DFT results

We ran rVV10 on Ge3Cl8 (F-43c, no. 219) (at a pressure of 4 GPa) and found that its calculated bandgap is 3.06 eV.
When LiNbCoAl (F-43m, no. 216) is calculated with DFT-LDA, the calculated bandgap is 0.46 eV.
When Sc2Ni3MnGe4 (P-4m2) (on the lattice of Y2Ni3MnGe4) is calculated with MS-PBEl, the DOS within ~0.2 eV of EF is 0.523 states/eV per atom, the spin polarisation in the vicinity of the Fermi level is 3.07 % and the maximum site-projected spin moment is 3.396 Bohr magnetons.
We ran r2SCAN meta-GGA on Zr4MoN4 (I4/m, no. 87) and found that its theoretical density is 7.479 g/cm3, its mean NN distance is 2.225 Å, its lattice parameter along the a axis is 7.071 Å, its c-axis length is 4.590 Å and its Mo-site bond length averaged over the 4 nearest neighbours is 2.242 Å.
When Ag2CdSiS3Te (Cm, no. 8) (+1.6% equibiaxial strain in (001)) is calculated with HSE06 hybrid DFT, the calculated minimum direct band gap is 1.687 eV, the directionally averaged hole effective mass (harmonic mean) is 0.795 m_0, the elastic strain energy is 2.063 meV per atom and the half-trace of the in-plane stress tensor (compression negative) is 0.882 GPa.
When a 2D sheet of CoI2 is calculated with r2SCAN meta-GGA, the ionization energy is 5.99 eV.
When InGaB2N4 (P3m1) is calculated with MACE-MPA-0 (machine-learned potential) (remark: without LO-TO splitting), the ω_max(Γ) is 1065 cm⁻¹.
We ran HSE06 hybrid DFT on ordered BaS0.25Se0.75 (R-3m, no. 166) and found that its electron band mass is 0.42 m_0.
We ran r2SCAN meta-GGA on V2CrSi6 (C222, no. 21) and found that its volume per atom is 12.2 Å3/atom.
We ran HSE06 hybrid DFT on CdGa4Sb4Se (R3m, no. 160) (+1.6% (0001) biaxial strain, out-of-plane dimension fixed) and found that its calculated minimum direct band gap is 0.595 eV, its elastic strain energy is 5.278 meV per atom and its half-trace of the in-plane stress tensor (compression negative) is 1.954 GPa.
When VCoGe (P63mc, no. 186) is calculated with r2SCAN meta-GGA, the DOS within ~0.2 eV of EF is 0.271 states/eV per atom, the polycrystalline shear modulus in the Voigt-Reuss-Hill approximation is 81.98 GPa, the VRH-averaged elastic modulus E is 212.1 GPa, the ΔE relative to P4/nmm is -255.7 meV per atom, the ν_VRH is 0.293 and the vL (polycrystal) is 5.999 km/s.
We ran rev-vdW-DF2 on Hf3ZrS7Se (P3m1, no. 156) and found that its electron band mass is 0.67 m_0.
We ran DFT (PBEsol) on Na2HfTaO6 (P4/mmm, no. 123) and found that its volume per atom is 13.0 Å3/atom.
We ran SevenNet-l3i5 (machine-learned potential) on CaGaAsO (P63mc, no. 186) and found that its stiffness matrix element C44 is 22.65 GPa, its ν_VRH is 0.295, its vL (polycrystal) is 4.543 km/s, its isotropic aggregate VS is 2.448 km/s and its Debye temperature ΘD from the average sound velocity is 303.9 K.
Experiment gives unstrained FeIn2S4 (alloy, Fd-3m) a band gap of 1.45 eV (80 K, optical transmission). We ran DFT (PBEsol) on FeIn2S4 (I-4, no. 82) (-1% equibiaxial strain in (110)) and found that its calculated bandgap is 0.00 eV.
We ran DFT (PBEsol) on C4Si (R3m, no. 160) (+2.4% [0001] uniaxial strain) and found that its calculated minimum direct band gap is 2.686 eV.